compound; space group; system; theory; remark; result; observed
KSbTe; Cmme, no. 67; -; r²SCAN+rVV10; -; volume per atom 37.0 Å^3/atom; -
AcAsO4; I41/a; -; DD-r²SCANH with spin-orbit coupling; -; calculated VBM–CBM gap 7.47 eV; -
Rb2W4O13; P1, no. 1; -; DFT-r2SCAN; -; "theoretical density 6.58 g/cc; energy relative to the most stable decomposition products -17 meV/atom; E_coh 6.07 eV per atom"; -
Ta2N; P-3m1, no. 164; -; DFT-r2SCAN; -; "width of the photon-energy range with indefinite permittivity 0.00 eV; chroma 6; L* value 79; a* (redness/greenness) 2; b* 6; smallest principal plasma frequency ħω_p 5.72 eV"; -
Rb2PtAs2; Cmcm, no. 63; -; r²SCAN+rVV10; -; volume per atom 29.9 Å^3/atom; -
ZrSnO3; R3m; -; r²SCAN+rVV10; -; volume per atom 14.5 Å^3/atom; -
HgIn2Se4; I-4; carriers: holes; a calculation of masses (PBEsol's bands fitted to HSE06's, with spin-orbit coupling); -; "direction-averaged hole mass from HSE06 0.76 m_0; m_h* in the lightest direction (HSE06) 0.69 m_0; HSE06-calculated hole mass m_h along the highest-mass direction 0.95 m_0; HSE06 density-of-states hole mass m_dh 0.59 m_0; assured valence-band density of states effective mass at the HSE06 level 0.59 m_0; N_v*K* for holes (HSE06) 0.70"; -
Sb2O3; R3m, no. 160; -; DFT-r2SCAN; -; "theoretical density 4.31 g/cc; E_coh 3.99 eV per atom"; "Sb2O3 (orthorhombic (valentinite), Pccn): density = 5.67 g/cm³ (298 K); Sb2O3 (phase not stated): cohesive energy = 4.14 eV per atom (heats of formation)"
LiPHF5; P-1, no. 2; -; DFT-r2SCAN; -; enthalpy of formation -2.51 eV per atom; -
HfTaCN; R3m; -; DFT-r2SCAN; -; resistivity ρ at 300 K 23.7 μΩ·cm; -
Ba2(NO3)(OH)3; P-62m, no. 189; -; r²SCAN+rVV10; -; volume per atom 13.0 Å^3/atom; volume = 13.09 Å³/atom (150 K, diffraction)
Ba3Sc2As2O5; C2/m; -; DFT-r2SCAN; -; volume per atom 19.5 Å^3/atom; -
LiSr2AgH6; Fm-3m, no. 225; -; r²SCAN+rVV10; -; highest Γ-point phonon frequency without LO–TO splitting 1301 1/cm; -
Li2Hg2Al; R-3m, no. 166; -; DFT-r2SCAN; -; volume per atom 18.0 Å^3/atom; -
NaAlSi3O8; P-1; -; HSE06, of the electrons alone, at long wavelengths; -; "n_max − n_min 0.012; optical refractive index 1.511"; size of the birefringence = 0.008 (albite), refractive index = 1.529 (albite, average)
Zr6NiTe2; P-62m, no. 189; -; r²SCAN, for the best-conducting or the mean polarisation; above a zero of ε1 at 0.99 eV that is too damped to count; first plasmon energy E_p (best-conducting or mean polarisation) 17.76 eV; -